compound  symmetry  functional  result  experiment
MgCu2-type Fe2Zr  -  rVV10  formation energy -0.29 eV per atom  formation enthalpy -75 kJ/mol
Sn2K2S5  C2/c, No. 15  r2SCANh  calculated smallest valence-to-conduction band separation at the same k-point 2.71 eV  -
rocksalt VN  Fm-3m, No. 225  HSE06+D3  calculated smallest valence-to-conduction band separation at the same k-point 1.44 eV  -
Al2MnO4 spinel  -  DFT-PBEsol  isotropic shear modulus 75.6 GPa; E_iso 200 GPa; ν (polycrystalline) 0.325; elastic modulus C11 269 GPa; elastic modulus C12 153 GPa; elastic modulus C13 153 GPa  shear modulus 88.7 GPa (single crystal, Brillouin scattering), C11 271.3 GPa (single crystal, Brillouin scattering), C12 164.8 GPa (single crystal, Brillouin scattering)
zircon-type YAsO4  -  r2SCAN+rVV10  formation energy -2.67 eV per atom  -
1T-GeI2  -  DFT-r2SCAN  cell volume per atom 37.8 Å³/atom  GeI2 (P-6m2): volume 32.94 Å³/atom (diffraction)
Sn3Hf5  P63/mcm, No. 193  AM05  cell volume per atom 21.2 Å³/atom  volume 22.19 Å³/atom (diffraction)
Bi2Ba3TeO9  P-3c1, No. 165  r2SCAN+D4  cell volume per atom 16.4 Å³/atom  volume 16.41 Å³/atom (diffraction)